We ran r²SCAN on Sr2MnRhO6 (space group P21/c) and found that its volume per atom is 11.5 A^3/atom.
We ran r2SCAN+rVV10 on LiCrS2 (space group R3m) and found that its crystal density is 2.99 g cm⁻³, its energy above the convex hull of competing phases is 56 meV/atom and its cohesion energy is 4.13 eV per atom. When LiCrS2 (ordered NiAs type, P-3m1) is measured, the density is 3.26 g/cm³ (X-ray density, X-ray diffraction).
We ran r²SCAN on Ta₂Re₂Si (space group P-3m1) and found that its net spin moment is 0.00 μB/atom.
When NaLaS₂ (space group R-3m) is calculated with r2SCAN+rVV10, the volume per atom is 25.6 A^3/atom.
We ran r2SCAN+D4 on Bi₃(C₂O₄)₂Cl₅ (space group P1) and found that its volume per atom is 17.5 A^3/atom.
We ran HSE on Ba₁₁Ta₄V₄O₃₁ (space group R-3m) and found that its calculated smallest direct band-gap energy E_g,dir is 4.62 eV.
When Sr₃Ge₂As₄ (space group C2/c) is calculated with r2SCAN+rVV10 (remark: the crystal is unstable), the energy release (−ΔE) on reactive uptake of O₂ is 7.10 eV per molecule.
When La4Fe3O12 (space group C2) is calculated with r2SCAN+U, the maximum local magnetic moment is 4.00 Bohr magnetons and the saturation magnetic polarisation J_s is 0.44 T.
We ran r2SCAN+rVV10 on Pb₂AuBr₃F₂ (space group Cmcm) and found that its heat of formation is -1.40 eV per atom.
When U₂Mo₃Si₄ (space group P2₁/c) is calculated with GGA-PBEsol, the net spin moment is 0.33 μB/atom.
When CaGe₃Br₈ (space group R-3m) is calculated with r2SCAN+rVV10, the heat of formation is -0.98 eV per atom.
When BaNbF7 (space group P21/m) is calculated with r²SCAN, the crystal density is 4.61 g cm⁻³ and the cohesion energy is 5.37 eV per atom.
We ran r²SCAN on KNi₄Te₂Se (space group P4/mmm) and found that its crystal density is 6.29 g cm⁻³, its cohesion energy is 3.62 eV per atom and its Fermi-level density of states is 0.898 per eV per atom.
When NaOsO3 (space group Pnma) is calculated with GGA-PBE, the maximum local magnetic moment is 0.76 Bohr magnetons, the saturation magnetic polarisation J_s is 0.00 T and the FM stabilisation energy against the most favourable competing order is -62 meV per magnetic atom. Experimentally, it has an ordered moment of 1 μB (perovskite, for Os).
When KNa₂MnF₆ (space group P-3) is calculated with r2SCAN+U, the heat of formation is -2.90 eV per atom.
We ran a test of r2SCAN+U's magnetic order (no splitting calculated) on Fe₄SiO₅(PO₄)F (space group Pmn2₁) and found that its mean AM spin splitting at the HSE06 level is 0.000 eV.
We ran r2SCAN+rVV10 on CsCrF5 (space group Pnma) and found that its volume per atom is 16.3 A^3/atom.
When Hf₂AlGe₂ (space group P4/mbm) is calculated with GGA-PBE, the crystal density is 9.67 g cm⁻³, the energy above the convex hull of competing phases is 163 meV/atom, the cohesion energy is 5.13 eV per atom and the Fermi-level density of states is 0.51 per eV per atom.
We ran GGA-PBE on RbIO₃ (space group R3m) and found that its heat of formation is -0.92 eV per atom.
When Ti₂ClF₇ (space group Cm) is calculated with r2SCAN+rVV10, the bulk modulus B is 27 GPa.
We ran r²SCAN on KIO3 (space group R3c) and found that its crystal density is 4.00 g cm⁻³, its energy above the convex hull of competing phases is -93 meV/atom and its cohesion energy is 3.12 eV per atom. In the lab, KIO3 (P1) shows a density of 3.99 g/cm³.
We ran r²SCAN on Co₅Pt (space group P4/mmm) and found that its maximum local magnetic moment is 2.08 Bohr magnetons, its saturation magnetic polarisation J_s is 1.68 T, its magnitude of the spin polarisation of the Fermi-level density of states is 69 % and its FM stabilisation energy against the most favourable competing order is 14 meV per magnetic atom.
When monoclinic CoGeO₃ is calculated with r2SCAN+U, the crystal density is 5.38 g cm⁻³ and the energy above the convex hull of competing phases is 12 meV/atom.
We ran GGA-PBE on Cu2Be4S3 (space group P-4m2) and found that its volume per atom is 14.0 A^3/atom.